| Formula | Space group | Case | Functional | Remark | Result | measured |
|---|---|---|---|---|---|---|
| HgZnS2 | Pmc21 | - | DSH | - | theoretical max. energy gap near E_F 2.021 eV; theoretical energy gap between occupied and unoccupied states 2.021 eV | - |
| CdZn3O4 | Pmm2 | Ni substituting for Zn (site 2 of 2), 1 in 12 | HSE06 | doubtful | theoretical max. energy gap near E_F 1.247 eV | CdZn3O4 (alloy, P63mc): band gap = 2.46 eV (film, near-band-edge luminescence) |
| Mo4S7Se | P3m1 | neutral sulfur vacancy (VS) (site 5 of 7), periodic cell with 36 atoms | GFN1-xTB (tight binding) | doubtful: it relaxed to a cell whose proportions differ from the given one's by over 8% | theoretical max. energy gap near E_F 0.366 eV; theoretical energy gap between occupied and unoccupied states 0.366 eV | - |
| La3SeO3 | R-3 | neutral native lanthanum interstitial (La_i), periodic cell with 28 atoms | SCAN0 | - | theoretical max. energy gap near E_F 2.086 eV; theoretical energy gap between occupied and unoccupied states 0.000 eV | - |
| Cs3RhF6 | R-3 | neutral fluorine vacancy (VF), periodic cell with 30 atoms | DD-r2SCANH | - | theoretical max. energy gap near E_F 6.162 eV; theoretical energy gap between occupied and unoccupied states 6.162 eV; total spin moment per cell 1 μB; maximum spin magnetic moment on a single atom 0.822 μB | - |
| chalcopyrite CuAlS2 | - | titanium at the copper position (TiCu), 1 of 8 replaced | LDA | doubtful: the moment doesn't fit the electron count, so bands are partly filled on this k-mesh | theoretical max. energy gap near E_F 1.299 eV; theoretical energy gap between occupied and unoccupied states 0.000 eV | undoped CuAlS2 (I-42d): band gap = 3.5 eV (optical absorption and thermoreflectance) |
| Pb6SSe2Te3 | P3m1 | iodine at the selenium position (ISe) (site 2 of 2), 1 of 8 replaced | SOGGA | - | theoretical max. energy gap near E_F 0.454 eV; theoretical energy gap between occupied and unoccupied states 0.000 eV | - |
| CdZn2S3 | R3m | mercury at the zinc position (HgZn) (site 1 of 2), 1 of 8 replaced | HSE06 | - | theoretical max. energy gap near E_F 2.411 eV; theoretical energy gap between occupied and unoccupied states 2.411 eV | - |
| In2GaP3 | Pmm2 | neutral indium-on-phosphorus antisite (InP) (site 1 of 4), periodic cell with 24 atoms | HSE06 | doubtful: the moment doesn't fit the electron count, so bands are partly filled on this k-mesh | theoretical max. energy gap near E_F 0.221 eV; theoretical energy gap between occupied and unoccupied states 0.000 eV; total spin moment per cell 1.5 μB; maximum spin magnetic moment on a single atom 0.237 μB | - |
| BaBiO3 | R3 | - | PBEsol+D3(BJ) | - | theoretical max. energy gap near E_F 1.572 eV; theoretical energy gap between occupied and unoccupied states 1.572 eV | - |
| MnHfF6 | Fm-3m | niobium at the hafnium position (NbHf), 1 of 4 replaced | r2SCAN50 | doubtful: the run may have ended in a false, metastable or unconverged electronic or spin state | theoretical max. energy gap near E_F 4.243 eV; theoretical energy gap between occupied and unoccupied states 0.000 eV | - |
| Pb3ZnSTe3 | Amm2 | chlorine at the sulfur position (ClS), 1 of 4 replaced | optPBE-vdW | - | theoretical max. energy gap near E_F 0.932 eV; theoretical energy gap between occupied and unoccupied states 0.000 eV | - |
| In4Al3Sb7 | Cm | - | M05 | - | theoretical max. energy gap near E_F 1.816 eV; theoretical energy gap between occupied and unoccupied states 1.816 eV | - |
| Rb2PdSe2 | Immm | Ba substituting for Rb, 1 in 16 | HSE06 | - | theoretical max. energy gap near E_F 1.570 eV; theoretical energy gap between occupied and unoccupied states 0.000 eV | - |
| rutile SnO2 | P42/mnm | Ta substituting for Sn, 1 in 8 | PBEsol | - | theoretical max. energy gap near E_F 1.229 eV; theoretical energy gap between occupied and unoccupied states 0.000 eV | SnO2 (P42/mnm): band gap = 3.6 eV (n-type) |
| cinnabar-type CdTe | - | selenium at the tellurium position (SeTe), 1 of 12 replaced | sX-LDA | - | theoretical max. energy gap near E_F 0.706 eV; theoretical energy gap between occupied and unoccupied states 0.706 eV | undoped CdTe (F-43m): band gap = 1.56 eV (bulk) |
| α-SnS | - | selenium at the sulfur position (SeS), 1 of 16 replaced | HSE06 | - | theoretical max. energy gap near E_F 1.367 eV; theoretical energy gap between occupied and unoccupied states 1.367 eV | undoped SnS (Pnma): band gap = 1.1 eV |
| Ca4NBiSe | Cmcm | - | MGGAC | - | theoretical max. energy gap near E_F 1.444 eV; theoretical energy gap between occupied and unoccupied states 1.444 eV | - |
| Ba6S5Te | C2/m | Sb substituting for Te, 1 in 4 | SOGGA11-X | doubtful | theoretical max. energy gap near E_F 2.581 eV | - |
| YSc4AlN6 | Pmmm | lead at the scandium position (PbSc) (site 1 of 2), 1 of 8 replaced | HSE06 | - | theoretical max. energy gap near E_F 0.429 eV; theoretical energy gap between occupied and unoccupied states 0.000 eV | - |
| AgZn3GaS5 | P1 | indium at the zinc position (InZn) (site 4 of 6), 1 of 12 replaced | DD-PBE0 | - | theoretical max. energy gap near E_F 1.633 eV; theoretical energy gap between occupied and unoccupied states 0.610 eV; total spin moment per cell 1 μB; maximum spin magnetic moment on a single atom 0.231 μB | - |
| RbLiMoO4 | Cc | palladium at the lithium position (PdLi), 1 of 4 replaced | DD-PBE0 | doubtful | theoretical max. energy gap near E_F 5.218 eV | - |
| Al2O3 | Pbcn | nickel at the aluminum position (NiAl), 1 of 16 replaced | LDA+U | - | theoretical max. energy gap near E_F 2.637 eV; theoretical energy gap between occupied and unoccupied states 1.096 eV | undoped Al2O3 (R-3c): band gap = 8.8 eV |
| TiSn3S7Se | R3m | - | HSE03 | - | theoretical max. energy gap near E_F 1.026 eV; theoretical energy gap between occupied and unoccupied states 1.026 eV | - |